Calculated properties

[DFT-HSE06] La4Hf [R-3m, No. 166], at 2 GPa: V/N = 32 Å³/atom
[DFT-PBEsol] Au2AsPO8 [C2, No. 5]: longitudinal acoustic velocity (polycrystalline average) = 2.865 km/s, isotropic aggregate VS = 1.601 km/s, ΘD (elastic) = 214.8 K
[DFT-HSE06] RuSi (ruthenium monosilicide) [Immm, No. 71]: electronic density of states near the Fermi level (within about 0.2 eV) = 0.281 states/eV per atom, mean magnitude of the group velocity on the Fermi surface = 6.129 10⁵ m/s
[r2SCAN+rVV10] ZrMoSe3Te [P3m1, No. 156], +4.5% shear strain between [1-100] and [0001]: electronic density of states near the Fermi level (within about 0.2 eV) = 0.332 states/eV per atom, E_strain = 1.387 meV per atom, stress in shear = 0.406 GPa
[DFT-HSE06] Ba2Au3Pb [Pmm2, No. 25]: formation energy from the elements = -0.7 eV/atom
[DFT-PBEsol] Cu2CdSiSe4 [Pmn21, No. 31], +2% uniaxial strain along [010]: lowest zone-centre optic mode frequency (negative when imaginary) = 39.67 cm-1
[GW (G₀W₀@HSE06)] ordered Ga0.25Al0.75N [Amm2, No. 38]: calculated direct band gap = 5.036 eV; vs lab value: Ga0.25Al0.75N (alloy, P63mc): band gap = 5.2 eV (film, doped, 295 K, photoluminescence)
[vdW-DF-C09] FeNiP [P-62m, No. 189], +1.8% shear strain between [11-20] and [0001]: net spin moment = 0.4 μ_B/atom
[DFT-HSE06] Zr2NiAl [Pmm2, No. 25]: calculated bandgap = 0.0 eV
[WC] PbHg3Te4 [P-43m, No. 215] (remark: without LO-TO splitting): highest optical phonon frequency at Γ = 121 cm-1
[optB86b-vdW] RbInBr3 [Imm2, No. 44] (remark: doubtful): hole effective mass mh* harmonically averaged over directions = 1.535 m₀
[vdW-DF-C09] LaAuZn2Sn [I4mm, No. 107]: electronic density of states near the Fermi level (within about 0.2 eV) = 0.409 states/eV per atom
[rSCAN] MoVW2 [F-43m, No. 216]: electronic density of states near the Fermi level (within about 0.2 eV) = 0.436 states/eV per atom, mean magnitude of the group velocity on the Fermi surface = 7.311 10⁵ m/s
[DFT-PBEsol] HfZrMo2Si2 [Cm]: electron-phonon resistivity at 300 K = 50 μΩ·cm
[MS2] NiAl2 [Fm-3m] (remark: doubtful): electronic density of states near the Fermi level (within about 0.4 eV) = 0.381 states/eV per atom
[HISS] MnAu2Ga [Fm-3m, No. 225], +2.4% uniaxial strain along [110], other dimensions held: net spin moment = 1.1 μ_B/atom
[r2SCAN+rVV10] PtCuAl [Imm2, No. 44]: formation energy from the elements = -0.6 eV/atom
[AM05] Ir2C [Pnnm, No. 58]: electronic density of states near the Fermi level (within about 0.2 eV) = 0.502 states/eV per atom
[DFT-r2SCAN] Ag2Pd3Sn2 [R3m]: phonon-induced electrical resistivity parallel to the basal plane at 300 K = 8.490 μΩ·cm, phonon-limited resistivity along the c axis at 300 K = 21.49 μΩ·cm, electron-phonon coupling strength λ = 0.260, mean free path le of conduction electrons at 300 K = 14.24 nm
[DFT (LDA)] ordered Zr0.5Hf0.5S1.5Te0.5 [P3m1, No. 156]: V/N = 23 Å³/atom
[BLYP+SOC] VZrS3Te [P3m1, No. 156]: electronic density of states near the Fermi level (within about 0.2 eV) = 0.495 states/eV per atom, highest spin moment of any atom = 1.246 μ_B, magnitude of the largest atomic orbital magnetic moment = 0.016 μ_B
[DFT-HSE06] Na3As-type sodium antimonide, at 4 GPa: calculated bandgap = 1.4 eV; vs lab value: Na3Sb (hexagonal, Na3As type, P63/mmc): band gap = 1.1 eV (n-type)
[DFT-r2SCAN] KO2Cl [Cmcm, No. 63]: lowest zone-centre optic mode frequency (negative when imaginary) = -31.27 cm-1, average high-frequency dielectric constant = 2.497, n_avg (long-wavelength limit, mean over directions) = 1.580
[SevenNet-l3i5+D3(BJ) (machine-learned potential)] ordered Rb0.6Li0.4I [Immm, No. 71]: Hill shear modulus = 7.29 GPa, Hill-averaged Young's modulus = 18.93 GPa, isotropic Poisson ratio (VRH) = 0.298, longitudinal acoustic velocity (polycrystalline average) = 2.503 km/s, isotropic aggregate VS = 1.342 km/s, ΘD (elastic) = 133.8 K